Simulation summary

When CoB in Pnma is calculated with revTPSS, the volume is 7.5 Å³/atom. As measured, it has a volume of 7.86 Å³/atom (diffraction).